Calculated properties

crystal	symmetry	case	functional	remark	result	observed
β-magnesium silicide	-	under biaxial strain of +2% in the (001) plane	HSE	-	density 1.945 g/cm³; mean distance to the nearest neighbour 2.771 Å; shortest distance from Mg to its first shell of neighbours 2.771 Å; longest distance from Mg to its first shell of neighbours 2.771 Å; strain normal to the (001) plane -0.727 %	unstrained Mg2Si (antifluorite, Fm-3m): density = 2 g/cm³
Na2YKI5Br	#1	-	r²SCAN	doubtful	hole mass (harmonic mean over directions) 2.310 m_e	-
MnCo5Ni2	#139	in the MnCo5Pt2 lattice	AM05	-	magnetic moment 1.64 μB per atom	-
HfTiSe2Te2	P2/m	-2% uniaxial strain along [010]	rVV10	-	longest distance from Hf to its first shell of neighbours 2.899 Å; mean transverse strain 0.655 %	-
In4Ga3P3As4	R3m	+1.5% uniaxial strain along [0001]	r²SCAN	-	theoretical band gap 0.24 eV	-
Rh4Ni	#71	-	r²SCAN	without LO-TO splitting	highest zone-center phonon 228 cm⁻¹	-
MgCdHg2Te4	#156	-	GGA-PBEsol	doubtful: the gap is so narrow that the bands may be crossed or inverted	theoretical smallest direct gap 0.041 eV	-
titanite-type CaAlTaO5	-	-	HSE06+BSE	-	binding energy of the lowest direct exciton 0.998 eV; energy of the lowest bright exciton 5.000 eV; refractive index at 589 nm with excitons 2.033	-
3R-tungsten diselenide	-	under biaxial strain of +0.5% in the (0001) plane	GFN1-xTB (tight binding)	doubtful: it relaxed to a cell whose proportions differ from the given one's by over 8%	volume 18.9 Å³ per atom	unstrained WSe2 (P63/mmc): volume = 20.15 Å³/atom (diffraction)
BaZn2GeAl	#107	-	r²SCAN	-	volume 22.0 Å³ per atom	-
silver metaborate	#12	-	MACE-MPA-0 (machine-learned potential)	-	bulk modulus 54 GPa	-
Gd3ScO	#221	pressure: 1.5 GPa	AM05+U	not the ground state	magnetic moment 4.43 μB per atom	-
ZrZnAl2	P4/mmm	at 1.5 GPa	HSE	-	lowest optical phonon at the zone centre (negative if imaginary) 144.8 cm⁻¹	-
ZrPd5	Cmmm	-	WC	-	formation energy -0.62 eV per atom	-
Ta6AgSn	#200	-	SevenNet-0 (machine-learned potential)	doubtful: the cell is unstable against strain in DFT	longitudinal speed of sound in a polycrystal 4.318 km/s; transverse speed of sound in a polycrystal 1.880 km/s; elastic Debye temperature 238.4 K	-
Mg9CdIn2	#164	-	MACE-MPA-0 (machine-learned potential)	-	formation energy -0.07 eV per atom	-